At the MEAM (force field) level, Pt2Mo-type VNi2 (space group Immm) (+4.5% uniaxial strain along [100]) shows an atomic volume of 12.4 Å^3/atom. In experiments on unstrained VNi2 (Immm), the volume is 11.57 Å³/atom (diffraction).

According to PET-OMat-S (machine-learned potential), Nb₄SbAsBi₂ (space group Pc) has an atomic volume of 21.6 Å^3/atom.

According to rigid-ion Morse (force field), rutile stannic oxide (+2% uniaxial strain parallel to [001]) has an E(ε) − E(0) of 5.081 meV/atom and an applied uniaxial stress (σ > 0 for tension) of 6.744 GPa.

At the RPBE level, Ta9Co2S6 (space group P-62m) shows a mean density of states in a window of roughly ±0.4 eV centred on E_F of 0.511 states/eV per atom.

At the r2SCAN level, GaAl₅N₆ (space group P31m) shows an orientationally averaged effective hole mass (harmonic average) of 0.662 mₑ, a Hill shear modulus of 129.4 GPa, a Hill-averaged Young's modulus of 321.7 GPa, a second-order elastic constant C11 of 399.9 GPa and a second-order elastic constant C12 of 137.1 GPa.

At the PET-OMAD-S (machine-learned potential) level, MoZrN₂ (space group P3̄m1) (P3̄m1 ordering, 8% unlike pairs) shows a Hill shear modulus of 140.3 GPa, a Hill-averaged Young's modulus of 360.9 GPa, a maximum zone-centre phonon frequency ω_max of the modelled cell of 569.1 cm⁻¹, a configurational energy (P3m1 ordering taken as zero) of 2.703 meV/atom, a Poisson's ratio (Voigt–Reuss–Hill average) of 0.285 and a longitudinal acoustic velocity (polycrystalline average) of 7.552 km/s.

At the r2SCAN level, CSi₂O₆ (space group C222) shows an atomic volume of 11.5 Å^3/atom.

According to LDA, a 2D sheet of VTiS₄ has a mean density of states in a window of roughly ±0.2 eV centred on E_F of 0.614 states/eV per atom, a spin polarisation in the vicinity of the Fermi level of 16.42 % and a maximum site-projected spin moment of 0.316 μB.

At the LDA level, Hg₅S₃Se₂ (space group I4̄m2) shows a ΔH_f of -0.24 eV per atom.

At the HSE06@PBE level, In₇Te₁₀ (space group R32) (+1.2% isotropic strain within the (112̄0) plane) shows a computed energy band gap of 1.66 eV.

According to PBEsol, BiLa₂FeO₆ (space group R3̄) (-0.8% uniaxial strain parallel to [11̄00]) has an atomic volume of 14.3 Å^3/atom.

At the HSE06@PBE level, AlLuBi₂O₆ (space group R3) shows a computed smallest direct gap of 4.709 eV.

At the LDA level, Cd₂SSe (space group P4/nmm) (remark: doubtful: it includes the strain energy of another functional's geometry) shows a ΔH_f of -0.50 eV per atom.

At the LDA level, α-tin(II) diphosphate (-0.5% isotropic strain within the (001) plane) shows an atomic volume of 14.3 Å^3/atom. In experiments on unstrained Sn2P2O7 (P-1), the volume is 15.19 Å³/atom (293 K, diffraction).

According to PBE, Si5C4Ge (space group I-4) (-1% biaxial strain in the (001) plane) has a lowest Γ-point phonon frequency excluding acoustic modes (imaginary reported as negative) of 219.5 cm⁻¹.

According to MACE-MPA-0+D3(BJ) (machine-learned potential), scandium tantalate (space group I4̄m2) has a Hill shear modulus of 55.67 GPa, a Hill-averaged Young's modulus of 150.7 GPa, a second-order elastic constant C11 of 358.1 GPa, a second-order elastic constant C12 of 105.1 GPa, a second-order elastic constant C13 of 120.9 GPa and a second-order elastic constant C33 of 194.1 GPa.

According to PET-OMat-S (machine-learned potential), NaGaP2S7 (space group C2) (remark: without LO-TO splitting) has a highest Γ-point phonon frequency of 573 cm⁻¹.

According to PBEsol, monoclinic ZrO2 (space group P21/c) has a ⟨d_NN⟩ (Zr site, 7-fold coordination) of 2.153 Å.

According to MACE-MPA-0 (machine-learned potential), In3Ga3Sb2As4 (space group Pm) has a ΔH_f of -0.20 eV per atom.

According to PBE, SnGe₂SiO₈ (space group Cmm2) (+2% isotropic strain within the (001) plane) has an atomic volume of 10.3 Å^3/atom.

According to HSE06@PBE, hafnium dioxide (space group P4₂/nmc) (+1% strain along the [001] axis, no transverse cell relaxation) has a computed smallest direct gap of 6.555 eV. Experiment gives unstrained HfO2 (monoclinic, P21/c) a smallest direct gap of 5.61 eV (powder, 300 K, diffuse reflectance).

According to GW (G0W0 from PBE), BST50 (space group P4/mmm) has a computed smallest direct gap of 3.454 eV. Experiment gives BaSrTi2O6 (alloy, Pm-3m) a smallest direct gap of 3.96 eV (film, optical transmittance).

At the PBEsol level, Mg₅SSe₄ (space group I4̄m2) shows a ΔH_f of -1.25 eV per atom.

According to PBEsol, MgSO (space group R3m) (-0.8% biaxial strain in the (0001) plane) has an atomic volume of 14.3 Å^3/atom.